Computed values

chalcopyrite MnGeP2 by rev-vdW-DF2 (remark: in its own antiferromagnetic order) => magnetic moment 0.00 μB/atom
Cr5Ge3 (#140) by rev-vdW-DF2 => a-axis lattice constant 9.279 Å, c 4.687 Å [lab value: a = 9.427, c = 4.786 Å (D8m)]
Ba2TiGe2O8 (Cmm2) by HSE06+D3 (remark: of the electrons alone, at long wavelengths) => index of refraction (n) 1.77, Δn 0.0171
rhombohedral AlLaO3 by revPBE => a-axis lattice constant 5.447 Å, c 13.273 Å [lab value: a = 3.79 Å (pseudo-cubic perovskite, single crystal, pseudo-cubic lattice parameter)]
Sr2YNbO6 (P21/c) by r2SCAN+D4 => ΔEf -3.44 eV atom⁻¹
orthorhombic perovskite GaLaO3 by MS2 => volume per atom 11.8 Å³ per atom [lab value: volume 11.78 Å³/atom (diffraction)]
rock-salt RbI by HSE06+D3 (remark: of the electrons alone, at long wavelengths) => index of refraction (n) 1.65, Δn 0.000 [lab value: refractive index 1.6474 (at 589.3 nm)]
BaB6 (#221) by HSE => bulk elastic modulus 151 GPa
orthorhombic BaBr2 by MS2 => volume per atom 34.3 Å³ per atom [lab value: volume 33.90 Å³/atom (diffraction)]
Be2SiO4 (R-3) by r²SCAN => low-frequency dielectric constant 5.9 [lab value: static permittivity 6.21 (phenacite, single crystal, at 1 MHz, average over directions, two-terminal with edge corrections)]
AlB2-type VB2 (P6/mmm) by B3LYP => bulk elastic modulus 292 GPa [lab value: bulk modulus 322 GPa]
α-AlNa3F6 by rVV10 => ΔEf -3.28 eV atom⁻¹ [lab value: formation enthalpy -3312 kJ/mol (298 K, Kubaschewski's thermochemical tables)]
zircon-type ScPO4 (#141) by HSE => computed Eg^dir 6.99 eV
PbLi2GeS4 (#121), based on the r2SCAN crystal structure by DD-r2SCANH with spin-orbit coupling => computed bandgap 2.48 eV [lab value: band gap 2.41 eV]
perovskite CuKF3 (#140) by HSE06+D3 => ΔEf -2.33 eV atom⁻¹
YbAgGe (P-62m) by OFR2 => magnetic moment 0.00 μB/atom
VGdO4 (#141) by r2SCAN+D4 => bulk elastic modulus 137 GPa [lab value: bulk modulus 114.6 GPa (powder, ultrasonic measurements)]
Pd3Si (#62) by OFR2 => ΔEf -0.59 eV atom⁻¹ [lab value: formation enthalpy -253 kJ/mol (298 K)]
zircon (ZrSiO4) by BEEF-vdW => bulk elastic modulus 201 GPa [lab value: bulk modulus 224.5 GPa (single crystal, isothermal)]
Ni2SiO4 spinel by r2SCAN+U => a-axis lattice constant 8.057 Å [lab value: a = 8.044 Å (spinel, single crystal, single-crystal X-ray diffraction)]
L21 MnRu2Si by optB88-vdW (remark: in its own antiferromagnetic order) => magnetic moment 0.00 μB/atom
Os (#194) by vdW-DF2 => volume per atom 15.3 Å³ per atom [lab value: volume 13.99 Å³/atom (diffraction)]
Ag2Y (#139) by MACE-MPA-0 (a learned potential that was trained on PBE), at its own relaxed structure and not DFT's => ΔEf -0.34 eV atom⁻¹ [lab value: formation enthalpy -79.8 kJ/mol (high-temperature direct synthesis calorimetry)]
alpha-KNO3 by r2SCANh (remark: of the electrons alone, at long wavelengths) => index of refraction (n) 1.43, Δn 0.156 [lab value: refractive index 1.335 (at 589 nm, lower of two listed indices), size of the birefringence 0.17 (orthorhombic nitre, at 589 nm)]